DFT results

DFT (LDA) run on Sc₄AlN₅ in R3̄m finished: volume per atom = 10.3 Å³ per atom
MACE-MPA-0 (machine-learned potential) run on alpha-SnO, input structure in space group P4/nmm (remark: doubtful: it includes the strain energy of another functional's geometry) finished: energy relative to the Cmce phase (form 1) = -109.2 meV atom⁻¹
MACE-MPA-0 (machine-learned potential) run on WTeO₆ in Pmma finished: volume per atom = 14.2 Å³ per atom
PET-OMat-S (machine-learned potential) run on Cd₄S₂SeTe in R3m, -2% (0001) biaxial strain finished: elastic strain energy = 5.968 meV atom⁻¹, average in-plane normal stress (+ tensile, − compressive) = -1.623 GPa
DFT (LDA) run on HfSe₂, sheet finished: theoretical band gap = 0.37 eV
PBE+SOC run on MoReS₂Se₂, sheet, uniaxial ΔL/L_0 = +1.5% along the in-plane direction orthogonal to a shortest lattice vector (remark: doubtful) finished: E_vac − E_F = 4.75 eV
PET-OMat-S+D3(BJ) (machine-learned potential) run on MoSeTe in P6̄m2 finished: lowest zone-center optical phonon frequency (negative if imaginary) = 27.82 cm-1
DFT-PBEsol run on CoPd in Pm3̄m finished: E_f = 0.21 eV per atom
MACE-MPA-0 (machine-learned potential) run on 4H-Ge finished: volume per atom = 23.5 Å³ per atom; vs expt.: Ge (Fd-3m): volume = 22.63 Å³/atom (diffraction)
rev-vdW-DF2 run on WHfSe₄ in P3m1 finished: crystal density = 8.274 g/cm3, average nearest-neighbor distance = 2.613 Å, a-axis length = 3.543 Å, c = 12.52 Å, average of the 6 shortest interatomic distances from the Hf site = 2.640 Å
GFN1-xTB (tight binding) run on GeSi₅N₈ in I4̄, +2% (110) biaxial strain finished: volume per atom = 10.9 Å³ per atom
DFT-PBEsol run on SnGeSi₂O₈ in Pmmm, uniaxial [010] strain of +1% finished: longest Ge–neighbour distance in the first coordination sphere = 1.979 Å, avg. transverse strain ε_T = -0.161 %
DFT-PBE run on Ba₂YZn₄O₈ in Cmmm (remark: doubtful: the average over energy may be far from the value at the Fermi level itself, and can even change the other way) finished: electronic density of states near the Fermi level (within about 0.4 eV) = 0.211 states/eV per atom
DFT-r2SCAN run on AgSn₃ in Cmmm, at the lattice parameters of AgIn₃ finished: electronic density of states near the Fermi level (within about 0.2 eV) = 0.389 states/eV per atom, average Fermi velocity = 9.892 10⁵ m/s
DFT-PBE run on YCo₆Ge₆ in Cmcm finished: a-axis length = 7.858 Å, unit-cell parameter b = 17.63 Å, c = 5.099 Å
DFT-PBEsol run on Cs₄PF in Pmn2₁ finished: volume per atom = 43.9 Å³ per atom
DFT-PBE run on Cs₃IBr₂ in P6̄m2 finished: G_Hill = 4.16 GPa, Young's modulus (Voigt–Reuss–Hill average) = 10.86 GPa, second-order elastic constant C11 = 12.95 GPa, second-order elastic constant C12 = 7.22 GPa, second-order elastic constant C13 = 6.10 GPa
rev-vdW-DF2 run on MnPS₃ in C2/m, under uniaxial strain of +1.5% in the [010] direction, other dimensions fixed finished: electron band mass = 1.81 m0
DFT-PBEsol run on BaZnOS in Cmcm, uniaxial [100] strain of -2% finished: theoretical direct band gap = 2.449 eV
PET-MAD-S 1.6 (machine-learned potential) run on Zn2SSe in P3m1 finished: G_Hill = 32.05 GPa, Young's modulus (Voigt–Reuss–Hill average) = 83.01 GPa, second-order elastic constant C11 = 112.8 GPa, second-order elastic constant C12 = 50.06 GPa, second-order elastic constant C13 = 38.09 GPa, second-order elastic constant C33 = 129.3 GPa
PBE+D3(BJ) run on PbSnSb₂ in R3m finished: a-axis length = 4.441 Å, c = 28.14 Å, crystal density = 5.901 g/cm3, average nearest-neighbor distance = 2.863 Å, minimum first-shell distance around Pb = 2.962 Å, longest Pb–neighbour distance in the first coordination sphere = 2.962 Å
DFT-PBEsol run on PtSi₅C₅Sn in P3m1 finished: volume per atom = 12.3 Å³ per atom
DFT (LDA) run on Hf₂TaC₃ in C2/m, C2/m ordering, 50% unlike pairs finished: electronic density of states near the Fermi level (within about 0.4 eV) = 0.222 states/eV per atom
PBE+D3(BJ) run on CuBiTe2 in P-4m2 finished: electronic density of states near the Fermi level (within about 0.2 eV) = 0.078 states/eV per atom